First-principles data

Formula & Symmetry & System & Theory & Remark & Result & measured \\
\hline
polar Pca2₁ ZrO2 containing Sr on 3.12% of cation sites together with compensating O-site vacancies on 1.56% of O sites & - & (111)-oriented film at +1% biaxial strain, single Zr31SrO63 special quasirandom structure & r²SCAN & not checked against measurements & lattice constant a 5.320 Å; unit-cell parameter b 5.097 Å; lattice constant c 5.136 Å & - \\
zinc blende ZnO with uncompensated vacancies on 6.25% of the O sites & - & unstrained Zn48O45 supercell & r2SCAN+rVV10 & not checked against measurements & lattice constant a 4.494 Å & - \\
polar orthorhombic (space group No. 29) HfO2 with Zr on 25% of cation sites, the dopants arranged to fill adjacent cation planes normal to c in turn & - & unstrained Hf24Zr8O64 supercell & HSE06 & - & lattice constant a 5.250 Å; unit-cell parameter b 5.040 Å; lattice constant c 5.067 Å & - \\
polar o-phase of ZrO2 (Pca2₁) & - & film orientation (011), biaxial strain ε = -1% & PBEsol & not checked against measurements & lattice constant a 5.204 Å; unit-cell parameter b 5.052 Å; lattice constant c 5.065 Å & - \\
AlN:Dy (16.7 cat%), layered hexagonal structure with the layers fixed flat & - & zero stress, one Al40Dy8N48 special quasirandom structure (SQS) & LDA & not checked against measurements & lattice constant a 3.382 Å; lattice constant c 4.332 Å & - \\
cubic Laves phase Al2Y & - & - & PBEsol & - & a 7.8065 Å & a = 7.843 Å (Cu2Mg type) \\
Mg-doped rocksalt ZnO with 75% of the cation sites substituted & - & zero stress, one Mg36Zn12O48 special quasirandom structure (SQS) & r2SCAN+rVV10 & not checked against measurements & lattice constant a 4.211 Å & - \\
Au2Be & I4/mmm & - & PBEsol & - & a 2.8986 Å; lattice parameter c 9.9947 Å & - \\
B3-type AlN with cation-site occupancies of 25% Ca and 12.5% Ta & - & zero stress, one Al30Ca12Ta6N48 special quasirandom structure (SQS) & LDA & not checked against measurements & lattice constant a 4.577 Å & - \\
wurtzite AlN in which Mg replaces 6.25% of the cations and 2.08% of the N sites are left vacant for charge compensation & - & zero stress, one Al45Mg3N47 special quasirandom structure (SQS) & PBEsol & not checked against measurements & lattice constant a 3.138 Å; lattice constant c 4.999 Å & - \\
C11b Ti2Pd & - & - & PBEsol & - & a 3.086 Å; lattice parameter c 9.795 Å & a = 3.09, c = 10.054 Å (X-ray powder diffraction) \\
GaN (wurtzite), Mg content 8.33% and Hf content 8.33% of cation sites & - & zero stress, one Ga40Mg4Hf4N48 special quasirandom structure (SQS) & r²SCAN & not checked against measurements & lattice constant a 3.235 Å; lattice constant c 5.202 Å & - \\